First-principles data

## Cd2CsO8Ti2Tl3 (space group P-4)
GGA-PBEsol results
mh* (harmonic average over directions): 1.335 m_0
Γ-point frequency of the computational cell's topmost phonon branch: 745.7 cm-1
median of the energy distribution of optical transitions: 5.916 eV

## Sr2SnO4 (space group P42/ncm), Lu substituting for Sn, 1 in 4
HSE results
calculated largest energy gap near the Fermi level: 3.509 eV
calculated E_gap (HOMO-LUMO): 0.772 eV
cell spin magnetic moment: 1 Bohr magnetons
highest spin moment of any atom: 0.349 Bohr magnetons
measured: undoped Sr2SnO4 (Cmce): optical gap 4.6 eV (roughly, at an unstated temperature, by optical absorption)

## HfSe6TiV, two-dimensional crystal
GGA-PBEsol results
DOS within ~0.4 eV of EF: 0.461 states/eV per atom
spin polarisation in the vicinity of the Fermi level: 44.32 %
highest spin moment of any atom: 1.024 Bohr magnetons

## Cu2HgSnSe2Te2 (space group C2)
GGA-PBEsol results
DOS within ~0.4 eV of EF: 0.154 states/eV per atom
polycrystalline shear modulus in the Voigt-Reuss-Hill approximation: 19.97 GPa
VRH Young's modulus: 53.59 GPa
Hill-averaged Poisson ratio: 0.342

## Ag3As4CuO4Th4 (space group I-42m)
MACE-MPA-0 (machine-learned potential) results
atomic volume: 17.8 A^3/atom

## Al3As2Sb(10-10) surface (space group P6_3mc), thickness t = 3.6 Å
r2SCAN+rVV10 results
ionization potential (IP): 5.30 eV

## mitrofanovite Pt3Te4 (space group R-3m)
rVV10 results
DOS within ~0.4 eV of EF: 0.383 states/eV per atom

## C7Mo3Nb2W2 (space group P3m1), phosphorus substituting for carbon (P(C)) (site 1 of 7), P doping level: 4.76%
SCAN+rVV10 results
DOS within ~0.4 eV of EF: 0.331 states/eV per atom

## Hf2ZrNbN4 (space group Pmm2), neutral Hf vacancy (site 1 of 2), 32-atom cell, from the pure elements
MS1 results
remark: doubtful: it includes the strain energy of another functional's geometry
E_f: 2.05 eV

## PdAl (space group P213)
r²SCAN results
cell parameter a: 4.865 Å
calculated density: 7.695 g/cm³
mean nearest-neighbor separation: 2.555 Å
average distance d_avg from Pd to the 7 nearest atoms: 2.606 Å
measured: a = 4.867 Å (FeSi type (B20), high-temperature phase); PdAl (rhombohedral, R-3): density 7.75 g/cm³ (298 K, X-ray density, X-ray diffraction)

## VAlFe2 (space group F222)
r²SCAN results
remark: doubtful
atomic volume: 12.6 A^3/atom

## VRh2Ga (space group I4/mmm), (100) surface, 3.9 Å film
r²SCAN results
DOS within ~0.2 eV of EF: 0.780 states/eV per atom
spin polarisation in the vicinity of the Fermi level: 63.85 %
highest spin moment of any atom: 1.431 Bohr magnetons

## In4TaTi5 (space group P4/mmm), neutral carbon at an interstitial site (C(i)), supercell of 40 atoms
r2SCAN+SOC results
DOS within ~0.4 eV of EF: 0.797 states/eV per atom

## Au6Ba2PdSi (space group R-3m), neutral barium self-interstitial (Ba(i)), 30 atoms per supercell, pure elements as reference
r2SCAN-L results
remark: doubtful: it includes the strain energy of another functional's geometry
E_f: 0.32 eV

## Cd4Se3Te (space group Pc), P substituting for Se (site 1 of 3), 1 in 12
GGA-PBEsol results
calculated largest energy gap near the Fermi level: 0.473 eV
calculated E_gap (HOMO-LUMO): 0.000 eV

## Se2Te4Zr3 (space group P-3m1)
r²SCAN results
DOS within ~0.4 eV of EF: 0.247 states/eV per atom

## Y3Sc3RhSi2 (space group P-62m)
PET-OMAD-S (machine-learned potential) results
ΔHf: -0.71 eV/atom

## Cs2WBr6 (space group Fm-3m), (110) surface, 11.2 Å film
r²SCAN results
DOS within ~0.2 eV of EF: 1.497 states/eV per atom

## Cl2PtTe, neutral platinum vacancy (V(Pt)) in a sheet, supercell of 32 atoms
SOGGA results
remark: doubtful
ionization potential (IP): 6.28 eV

## AlTa (space group I4_1/amd), gallium substituting for aluminum (Ga(Al)), 1/18 substitution
rMS-RPBEl results
DOS within ~0.4 eV of EF: 0.583 states/eV per atom

## Ta (space group P6_3/mmc), zirconium at a substitutional site (Zr(Ta)) (16-fold site), 1/36 substitution
r2SCAN+SOC results
remark: doubtful: it includes the strain energy of another functional's geometry
substitution energy E_sub: 0.10 eV

## Ag2AlMnS4 (space group C2)
r²SCAN results
DOS within ~0.4 eV of EF: 0.332 states/eV per atom
spin polarisation in the vicinity of the Fermi level: 89.72 %
highest spin moment of any atom: 4.085 Bohr magnetons

## AgCu2PS4 (space group Pmn2_1), gold substituting for phosphorus (Au(P)), 1/4 substitution
optB88-vdW results
remark: doubtful: it includes the strain energy of another functional's geometry
substitution energy E_sub: 2.63 eV

## B8P2As2Bi3Sb (space group Pm)
PET-OMAD-S (machine-learned potential) results
isotropic aggregate VS: 3.153 km/s
Debye temperature from elastic constants: 414.3 K

## In2S4Zn (space group P-42m)
r²SCAN results
incompressibility: 46 GPa

## Ag2SrTe2(0 1 0) surface (space group C2/c), thickness t = 8.8 Å
HISS results
electron affinity χ: 2.37 eV

## YTiF6 (space group Fm-3m), (001) surface, 8.2 Å film
r²SCAN results
ionization potential (IP): 4.65 eV

## Mo3NbW(1 0 0) surface (space group I4mm), thickness t = 6.3 Å
r2SCAN+SOC results
remark: doubtful: it includes the strain energy of another functional's geometry
surface formation energy: 3.55 J/m2

## SiTi2(1 0 0) surface (space group I4/mcm), thickness t = 6.1 Å
GGA-PBEsol results
vacuum work function: 3.12 eV

## ordered Cd0.6Zn0.4Se0.2Te0.8(1 0 0) surface (space group Imm2), thickness t = 8.8 Å
PET-MAD-S 1.6 (machine-learned potential) results
surface formation energy: 0.29 J/m2

## C3NTi2V2 (space group R-3m)
DFT-LDA results
DOS within ~0.4 eV of EF: 0.446 states/eV per atom

## Ba4BiI5 (space group Immm), (100) surface, 5.2 Å film
HSE results
calculated bandgap energy: 2.02 eV